Computed values

[GGA-PBEsol] CrNiPd₆ [P4/mmm, tetragonal] (remark: not the ground state; doubtful): stiffness matrix element C13 = 165.1 GPa, stiffness matrix element C33 = 252.7 GPa, stiffness matrix element C44 = 104.6 GPa, maximum site-projected spin moment = 2.617 μ_B, ν_VRH = 0.332, vL (polycrystal) = 5.135 km s⁻¹
[r2SCAN meta-GGA] Ba₂SrSb₂ [P-3m1, trigonal]: stiffness matrix element C13 = 18.19 GPa, stiffness matrix element C33 = 40.55 GPa, stiffness matrix element C44 = 16.24 GPa, ν_VRH = 0.315, vL (polycrystal) = 3.084 km s⁻¹, polycrystalline transverse sound velocity = 1.603 km s⁻¹
[GGA-PBEsol] AuBiO₂ [P6₃/mmc, hexagonal]: stiffness matrix element C13 = 99.91 GPa, stiffness matrix element C33 = 205.8 GPa, stiffness matrix element C44 = 3.61 GPa, median optical transition energy = 4.918 eV, ν_VRH = 0.437
[rev-vdW-DF2] CdI2-type zirconium ditelluride: stiffness matrix element C13 = 13.21 GPa, stiffness matrix element C33 = 47.66 GPa, stiffness matrix element C44 = 18.92 GPa, ν_VRH = 0.202
[r2SCAN meta-GGA] BeAg₂GeO₄ [I-4, tetragonal]: stiffness matrix element C13 = 110.3 GPa, stiffness matrix element C33 = 140.9 GPa, stiffness matrix element C44 = 28.45 GPa, ν_VRH = 0.387, vL (polycrystal) = 5.207 km s⁻¹, polycrystalline transverse sound velocity = 2.240 km s⁻¹
[BEEF-vdW] Pb₂SBr₂ [R-3m, rhombohedral]: stiffness matrix element C13 = 9.72 GPa, stiffness matrix element C33 = 19.72 GPa, stiffness matrix element C44 = 4.71 GPa, ν_VRH = 0.298
[HSEsol] V2Al [I4/mmm]: stiffness matrix element C13 = 105.8 GPa, stiffness matrix element C33 = 263.4 GPa, stiffness matrix element C44 = 131.2 GPa, ν_VRH = 0.239, vL (polycrystal) = 7.817 km s⁻¹, polycrystalline transverse sound velocity = 4.577 km s⁻¹
[DFT-LDA] CClN [R3m]: stiffness matrix element C13 = 1.93 GPa, stiffness matrix element C33 = 107.1 GPa, stiffness matrix element C44 = 3.10 GPa, ν_VRH = 0.297
[GGA-PBEsol] Sr₃Al [P4/mmm, tetragonal]: stiffness matrix element C13 = 14.21 GPa, stiffness matrix element C33 = 23.33 GPa, stiffness matrix element C44 = 14.13 GPa, vL (polycrystal) = 3.364 km s⁻¹, polycrystalline transverse sound velocity = 1.963 km s⁻¹, elastic-constant Debye temperature TD = 189.0 K
[r2SCAN meta-GGA] yuanjiangite (SnAu): stiffness matrix element C13 = 62.37 GPa, stiffness matrix element C33 = 158.4 GPa, stiffness matrix element C44 = 25.26 GPa, ν_VRH = 0.379, vL (polycrystal) = 3.209 km s⁻¹, polycrystalline transverse sound velocity = 1.419 km s⁻¹; vs experiment: Poisson's ratio 0.3 (hexagonal, resonance)
[r2SCAN meta-GGA] Hg₂Zn₅S₇ [R3m, rhombohedral]: stiffness matrix element C13 = 47.07 GPa, stiffness matrix element C33 = 140.1 GPa, stiffness matrix element C44 = 21.84 GPa, ν_VRH = 0.333, vL (polycrystal) = 4.463 km s⁻¹, polycrystalline transverse sound velocity = 2.231 km s⁻¹
[GGA-PBEsol] NbNi₄ [R-3m, rhombohedral]: stiffness matrix element C13 = 125.6 GPa, stiffness matrix element C33 = 376.9 GPa, stiffness matrix element C44 = 74.02 GPa, maximum site-projected spin moment = 0.606 μ_B, ν_VRH = 0.370, vL (polycrystal) = 5.492 km s⁻¹
[DFT-LDA] Fe₃SnS₂ [P6₃/mmc, hexagonal]: stiffness matrix element C13 = 14.10 GPa, stiffness matrix element C33 = 39.41 GPa, stiffness matrix element C44 = 11.27 GPa, maximum site-projected spin moment = 2.530 μ_B, MAE (positive for easy axis) = 0.041 meV/atom, uniaxial magnetocrystalline anisotropy constant Ku (positive for easy axis) = 0.403 MJ/m³
[GGA-PBEsol] BaMgAsH [P4/nmm, tetragonal]: stiffness matrix element C13 = 28.00 GPa, stiffness matrix element C33 = 38.81 GPa, stiffness matrix element C44 = 31.21 GPa, ν_VRH = 0.225, vL (polycrystal) = 4.065 km s⁻¹, polycrystalline transverse sound velocity = 2.423 km s⁻¹
[GAM] Cs₂CuAuCl₆ [I4/mmm, tetragonal]: stiffness matrix element C13 = 7.42 GPa, stiffness matrix element C33 = 28.94 GPa, stiffness matrix element C44 = 5.08 GPa, ν_VRH = 0.302, vL (polycrystal) = 2.414 km s⁻¹, polycrystalline transverse sound velocity = 1.285 km s⁻¹
[rev-vdW-DF2] hexaiododisilane (SiI₃) [R-3, rhombohedral]: stiffness matrix element C13 = 2.59 GPa, stiffness matrix element C33 = 17.98 GPa, stiffness matrix element C44 = 3.75 GPa, ν_VRH = 0.228
[GGA-PBEsol] UCuGa [P-62m, hexagonal]: stiffness matrix element C13 = 99.94 GPa, stiffness matrix element C33 = 192.7 GPa, stiffness matrix element C44 = 59.21 GPa, maximum site-projected spin moment = 1.927 μ_B, ν_VRH = 0.344, vL (polycrystal) = 3.786 km s⁻¹
[optB88-vdW] CdI2-type hafnium ditelluride: stiffness matrix element C13 = 11.06 GPa, stiffness matrix element C33 = 33.41 GPa, stiffness matrix element C44 = 11.52 GPa, ν_VRH = 0.224
[r2SCAN meta-GGA] Y2C [R-3m]: stiffness matrix element C13 = 22.69 GPa, stiffness matrix element C33 = 114.5 GPa, stiffness matrix element C44 = 13.34 GPa, ν_VRH = 0.300, vL (polycrystal) = 4.846 km s⁻¹, polycrystalline transverse sound velocity = 2.590 km s⁻¹
[GGA-PBEsol] Ca2CN2H2 [P-3m1], on the lattice of Sr2CN2H2: stiffness matrix element C13 = 11.42 GPa, stiffness matrix element C33 = 62.25 GPa, stiffness matrix element C44 = 19.67 GPa, ν_VRH = 0.179, vL (polycrystal) = 5.372 km s⁻¹, polycrystalline transverse sound velocity = 3.359 km s⁻¹
[r2SCAN meta-GGA] NbZn₂Al [P4/mmm, tetragonal]: stiffness matrix element C13 = 81.42 GPa, stiffness matrix element C33 = 237.0 GPa, stiffness matrix element C44 = 101.7 GPa, ν_VRH = 0.225, vL (polycrystal) = 6.113 km s⁻¹, polycrystalline transverse sound velocity = 3.643 km s⁻¹
[GGA-PBEsol] ordered LuIn₀.₅Ga₀.₅CO [P3m1, trigonal]: stiffness matrix element C13 = 91.43 GPa, stiffness matrix element C33 = 268.8 GPa, stiffness matrix element C44 = 63.42 GPa, ν_VRH = 0.268, vL (polycrystal) = 5.451 km s⁻¹, polycrystalline transverse sound velocity = 3.071 km s⁻¹
[DFT-LDA] VPd5As [P4/mmm]: stiffness matrix element C13 = 172.7 GPa, stiffness matrix element C33 = 252.6 GPa, stiffness matrix element C44 = 83.49 GPa, maximum site-projected spin moment = 1.452 μ_B, MAE (positive for easy axis) = 0.051 meV/atom, uniaxial magnetocrystalline anisotropy constant Ku (positive for easy axis) = 0.555 MJ/m³
[r2SCAN meta-GGA] Pd₂AgSn [P4/mmm, tetragonal] (remark: doubtful: it relaxed to a cell whose proportions differ from the given one's by over 8%): stiffness matrix element C13 = 139.0 GPa, stiffness matrix element C33 = 152.9 GPa, stiffness matrix element C44 = 64.78 GPa, ν_VRH = 0.411, vL (polycrystal) = 3.981 km s⁻¹, polycrystalline transverse sound velocity = 1.548 km s⁻¹
[GGA-PBEsol] IrCo₂PdGa₄ [R-3m, rhombohedral]: stiffness matrix element C13 = 136.7 GPa, stiffness matrix element C33 = 300.2 GPa, stiffness matrix element C44 = 48.18 GPa, maximum site-projected spin moment = 0.682 μ_B, ν_VRH = 0.367, vL (polycrystal) = 4.858 km s⁻¹
[r2SCAN meta-GGA] HfTaNb [P3m1, trigonal]: stiffness matrix element C13 = 103.2 GPa, stiffness matrix element C33 = 241.2 GPa, stiffness matrix element C44 = 51.47 GPa, ν_VRH = 0.363, vL (polycrystal) = 4.072 km s⁻¹, polycrystalline transverse sound velocity = 1.886 km s⁻¹
[GGA-PBEsol] NiAs-type IrSb: stiffness matrix element C13 = 118.9 GPa, stiffness matrix element C33 = 359.4 GPa, stiffness matrix element C44 = 77.60 GPa, ν_VRH = 0.339, vL (polycrystal) = 4.469 km s⁻¹, polycrystalline transverse sound velocity = 2.204 km s⁻¹
[r2SCAN meta-GGA] InAlB2P4 [I-42m]: stiffness matrix element C13 = 69.92 GPa, stiffness matrix element C33 = 230.8 GPa, stiffness matrix element C44 = 85.36 GPa, ν_VRH = 0.229, empirically estimated Vickers hardness = 10.91 GPa, vL (polycrystal) = 7.603 km s⁻¹
[r2SCAN meta-GGA] MnCu₁₄Ge [P4/mmm, tetragonal]: stiffness matrix element C13 = 137.1 GPa, stiffness matrix element C33 = 180.6 GPa, stiffness matrix element C44 = 81.30 GPa, maximum site-projected spin moment = 4.059 μ_B, ν_VRH = 0.360, vL (polycrystal) = 4.908 km s⁻¹
[r2SCAN meta-GGA] Na2CdSiS4 [I-42m]: stiffness matrix element C13 = 30.44 GPa, stiffness matrix element C33 = 66.59 GPa, stiffness matrix element C44 = 3.38 GPa, ν_VRH = 0.403
[r²SCAN+D3(BJ)] Bi₂OS₂ [P4/nmm, tetragonal]: stiffness matrix element C13 = 36.81 GPa, stiffness matrix element C33 = 85.83 GPa, stiffness matrix element C44 = 14.56 GPa, ν_VRH = 0.312
[GGA-PBEsol] CdZn₆Se₇ [R3m, rhombohedral]: stiffness matrix element C13 = 38.85 GPa, stiffness matrix element C33 = 114.5 GPa, stiffness matrix element C44 = 22.26 GPa, ν_VRH = 0.318, vL (polycrystal) = 4.229 km s⁻¹, polycrystalline transverse sound velocity = 2.186 km s⁻¹